Computed values

With DFT-PBE, we obtain for corundum-type In2O3 (R-3c, rhombohedral) a cell volume per atom of 13.2 A^3/atom. In experiments on it, the volume is 12.61 Å³/atom (diffraction). With DFT-PBE, we obtain for MnAu2 (I4/mmm) a cell volume per atom of 16.9 A^3/atom.